With r2SCAN, we obtain for CuN2I2 in C2/m a D_calc of 3.72 g/cc and an atomisation energy per atom of 3.24 eV/atom.
With vdW-DF3-opt2, we obtain for CaBiO2Br in P21/m a heat of formation of -2.06 eV/atom.
With r2SCAN+U, we obtain for K2Co5O9 in C2/m a heat of formation of -1.26 eV/atom.
Calculations on Rb₂Pb₃O₇ in C2/m, monoclinic with r2SCAN+rVV10 yield a D_calc of 7.91 g/cc, a decomposition energy (negative if stable) of 33 meV/atom and an atomisation energy per atom of 3.83 eV/atom.
Calculations on LiPd in Cmmm, orthorhombic with r2SCAN yield a volume per atom of 13.8 Å³ per atom. As measured, LiPd (P-6m2) has a volume of 13.76 Å³/atom (diffraction).
Calculations on Rh2HfSn in Fm-3m with r2SCAN yield a D_calc of 12.43 g/cc, a decomposition energy (negative if stable) of 36 meV/atom, an atomisation energy per atom of 5.93 eV/atom and a DOS(E_F) of 0.75 per eV per atom.
Calculations on Ba₂EuBiO₆ in R3̄, rhombohedral with the Hubbard-I limit (on PBEsol, with multiplets scaled to measurement) yield a f-ion valence in the Hubbard-I approximation of 3 and an energy to transfer an electron from the valence band to the f shell (Hubbard-I) of 3.3 eV.
With r2SCAN, we obtain for TiB₂ in I4₁/amd, tetragonal a bulk modulus K of 267 GPa. As measured, TiB2 (P6/mmm) has a bulk modulus of 244 GPa.
Calculations on AcTaO₄ in I4₁/a, tetragonal with an optimally tuned hybrid with spin-orbit coupling yield a calculated bandgap energy of 7.34 eV.
With r2SCAN+rVV10, we obtain for Cs2KCd3As3 in P63/mcm a net spin moment of 0.00 Bohr magnetons per atom.
With r2SCAN, we obtain for KOH·2H2O in P4mm a heat of formation of -1.22 eV/atom. Experiment gives KOH(H2O)2 (phase not stated) a formation enthalpy of -251.2 kcal/mol (298.15 K).
Calculations on B2 LaTl with the RPA on formation and cohesion (on PBEsol's orbitals) yield a formation energy in the random phase approximation of -0.47 eV/atom.
With HSEsol, we obtain for Rb₂HgF₄ in I4/mmm, tetragonal a calculated smallest direct gap of 5.22 eV, a calculated SOC-corrected band gap of 3.42 eV, a D_calc of 5.28 g/cc and a decomposition energy (negative if stable) of 7 meV/atom.
Calculations on KCuCrF6 in P4mm with r2SCAN+U yield a volume per atom of 13.9 Å³ per atom. Experimentally, KCuCrF6 (P21/c) has a volume of 13.50 Å³/atom (diffraction).
Calculations on NaNbO₂ in P6̄m2, hexagonal with r2SCAN yield a heat of formation of -2.45 eV/atom.
With r2SCAN+rVV10, we obtain for CsAg₂As in I4₁/amd, tetragonal a net spin moment of 0.00 Bohr magnetons per atom.